| Formula | Space group | System | Theory | Atomic volume [Å3/atom] | experimental value |
|---|---|---|---|---|---|
| rock-salt BaTe | Fm-3m | +1.5% uniaxial strain along [001] | r2SCAN | 44.7 | unstrained BaTe (Fm-3m): volume = 42.62 Å³/atom (diffraction) |
| C15 ZrW$_2$ | - | biaxial ε$_∥$ = +1%, (110) plane | PBEsol | 18.3 | unstrained ZrW2 (Fd-3m): volume = 18.36 Å³/atom (diffraction) |
| bcc elemental rubidium | - | P = 6 GPa | SevenNet-0 (machine-learned potential) | 44.7 | Rb (Im-3m) at ambient pressure: volume = 88.14 Å³/atom (77 K, diffraction) |
| α-hafnium metal | - | biaxial ε$_∥$ = -2%, (0001) plane | PBEsol | 21.0 | unstrained Hf (P63/mmc): volume = 22.38 Å³/atom (diffraction) |
| RbBiS2 | R-3m | - | PBEsol | 28.0 | - |
| β-trilithium antimonide | - | -1% strain applied along the [111] axis | LDA | 16.2 | unstrained Li3Sb (Fm-3m): volume = 17.75 Å³/atom (diffraction) |
| zinc-blende CdTe | F-43m | +1.2% biaxial strain in the (001) plane | PET-OMAD-S (machine-learned potential) | 34.5 | unstrained CdTe (F-43m): volume = 34.01 Å³/atom (diffraction) |
| normal spinel magnesium aluminium oxide | - | - | PET-OMAD-S+D3(BJ) (machine-learned potential) | 9.4 | volume = 9.42 Å³/atom (diffraction) |